Calculated properties

Calculations on MgMo2O4 [Fd-3m] (at 12 GPa) with PET-OMAD-S (machine-learned potential) (remark: without LO-TO splitting) yield a highest zone-center phonon of 804 cm⁻¹.
Calculations on cubic In₂YZr [#225] with HISS yield a volume of 24.0 Å³ per atom.
Calculations on rhombohedral N₈Si₃Zr₃ [#166] with HSE06 yield a theoretical band gap of 2.12 eV.
With PBEsol+DMFT, we obtain for MnTe [Cmc21] (+1.6% uniaxial strain along [100]) a largest lasting moment of a d shell in the paramagnet of 4.757 μB and a largest instantaneous moment of a d shell of 4.782 μB.
Calculations on rhombohedral Ga₃In₂P₄Sb [#160] with r2SCAN yield a lattice constant a of 4.082 Å, a lattice constant c of 50.15 Å, a density of 4.711 g/cm³ and a mean distance to the nearest neighbour of 2.440 Å.
With AM05, we obtain for cubic AlLa₂Mg [#225] a density of states within about 0.2 eV of the Fermi level of 0.818 states/eV per atom and a mean Fermi velocity of 2.965 10⁵ m/s.
Calculations on tetragonal GeSi₃ [#122] with MACE-MPA-0 (machine-learned potential) yield a volume of 21.1 Å³ per atom.
With HSE06, we obtain for tetragonal AgLi₂PS₄ [#121] ([100]–[001] shear strain: +6.75%) a theoretical band gap of 3.28 eV.
With r2SCAN, we obtain for tetragonal BaCaEu₄ [#123] a density of states within about 0.2 eV of the Fermi level of 1.485 states/eV per atom, a spin polarisation near the Fermi level of 49.40 %, a shear modulus (Hill average) of 7.43 GPa, a Young's modulus (Hill average) of 18.71 GPa, an elastic constant C11 of 26.58 GPa and an elastic constant C12 of -0.77 GPa.
With PBEsol, we obtain for rhombohedral As₆In₇P [#160] (under uniaxial strain of +2% in the [11-20] direction) a lowest optical phonon at the zone centre (negative if imaginary) of 24.39 cm⁻¹.
Calculations on IrAuCu2 [R3m] (on the lattice of NiAuCu2) with PET-OMat-S (machine-learned potential) yield a lowest optical phonon at the zone centre (negative if imaginary) of 65.74 cm⁻¹.
With PET-OMAD-S (machine-learned potential), we obtain for tetragonal GeS₂ (germanium disulphide) [#136] a volume of 19.6 Å³ per atom. Experimentally, GeS2 (I-42d) has a volume of 22.88 Å³/atom (diffraction).
With PET-MAD-S 1.6 (machine-learned potential), we obtain for tetragonal Al₅Ga₃Sr₂ [#115] a volume of 21.5 Å³ per atom.
With r2SCAN, we obtain for tetragonal CSiTi₂ [#123] (under uniaxial strain of +0.5% in the [100] direction) (remark: doubtful) a lowest optical phonon at the zone centre (negative if imaginary) of -83.68 cm⁻¹.
Calculations on orthorhombic Al₃Ru₄Ta [#47] with PBEsol (remark: without LO-TO splitting) yield a highest zone-center phonon of 345 cm⁻¹.
Calculations on cubic Hf₃NTa [#221] with WC yield a density of states within about 0.2 eV of the Fermi level of 0.571 states/eV per atom.
Calculations on orthorhombic BiGa₂O₈Sb [#65] with r2SCAN yield an electron effective mass of 0.17 electron masses.
Calculations on trigonal S₃TeZr₂ [#156] (+1% biaxial strain parallel to (0001), zero out-of-plane strain) with TM yield a density of states within about 0.2 eV of the Fermi level of 0.243 states/eV per atom.
Calculations on tetragonal BiO₂Y₂ [#139] with SCAN+rVV10 yield a volume of 19.8 Å³ per atom.
With HSE06, we obtain for CaCo2Si2 [I4/mmm] (on the lattice of CaAg2Si2) a theoretical band gap of 0.00 eV.
With PBEsol, we obtain for SrGa2Se2Te2 [Cccm] an electron effective mass of 0.31 electron masses.
With vdW-DF, we obtain for TiRuIr6 [P4/mmm] a density of states within about 0.2 eV of the Fermi level of 0.939 states/eV per atom.
Calculations on monoclinic Al₂CuPtRu₂ [#5] with PBEsol yield a longitudinal speed of sound in a polycrystal of 5.732 km/s, a transverse speed of sound in a polycrystal of 3.003 km/s and an elastic Debye temperature of 419.6 K.
Calculations on monoclinic Br₂CdGeO₂Sn [#8] with HLE17 yield a hole mass (harmonic mean over directions) of 1.726 m_e.